Experiment gives MoAlB (Cmcm) at ambient pressure a volume of 11.61 Å³/atom (diffraction). When MoAlB MAB phase [Cmcm] (at 10 GPa) is calculated with DFT (PBEsol), the average volume per atom is 11.0 Å^3/atom.
We ran r²SCAN+D3(BJ) on ordered Zr₀.₅Ti₀.₅I₄ [C2, monoclinic] (-0.5% biaxial strain in the (100) plane) and found that its average volume per atom is 39.0 Å^3/atom.
In the lab, AlScO3 (Pnma) shows a volume of 9.30 Å³/atom (293 K, diffraction). We ran DFT (r2SCAN) on AlScO₃ [R3m, rhombohedral] and found that its average volume per atom is 10.4 Å^3/atom.
When TiZnO₃ [Pm3̄m, cubic] (at 8 GPa) is calculated with PBEsol+U, the average volume per atom is 10.8 Å^3/atom.
When HfSi2O6 [C222] is calculated with SevenNet-l3i5 (machine-learned potential), the average volume per atom is 17.2 Å^3/atom.
We ran SevenNet-l3i5 (machine-learned potential) on HfZr2NbO8 [Pmm2] and found that its average volume per atom is 11.5 Å^3/atom.
When AlGa₂SbAs₂ [I4̄m2, tetragonal] is calculated with DFT (r2SCAN), the average volume per atom is 24.8 Å^3/atom.
Measurements on unstrained Ag (P63/mmc) find a volume of 17.81 Å³/atom (diffraction). When hcp Ag (-1.5% biaxial strain in the (11-20) plane) is calculated with DFT (r2SCAN), the average volume per atom is 17.1 Å^3/atom.
As measured, VBO3 (R-3c) has a volume of 8.64 Å³/atom (diffraction). We ran PET-OMat-S (machine-learned potential) on calcite-type VBO₃ [R3̄c, rhombohedral] and found that its average volume per atom is 9.4 Å^3/atom.
We ran DFT (LDA) on In3GaSe3S [P3m1] (+1.6% biaxial strain in the (0001) plane) and found that its average volume per atom is 26.6 Å^3/atom.
We ran PBE+D2 on cubic Rb₂Te and found that its average volume per atom is 50.2 Å^3/atom.
When WMoO6 [Pc] is calculated with DFT (r2SCAN), the average volume per atom is 13.5 Å^3/atom.
We ran DFT (PBE) on ZrRuSr₂O₆ [I4/m, tetragonal] and found that its average volume per atom is 13.3 Å^3/atom.
We ran MACE-MPA-0 (machine-learned potential) on AuCu3Sn4 [P2/m] (+1.5% biaxial strain in the (001) plane) and found that its average volume per atom is 20.8 Å^3/atom.
We ran DFT (PBEsol) on Cr₂NF₂Cl [Pmmm, orthorhombic] and found that its average volume per atom is 12.1 Å^3/atom.
We ran revPBE on ScLuO3 [P3m1] and found that its average volume per atom is 12.5 Å^3/atom.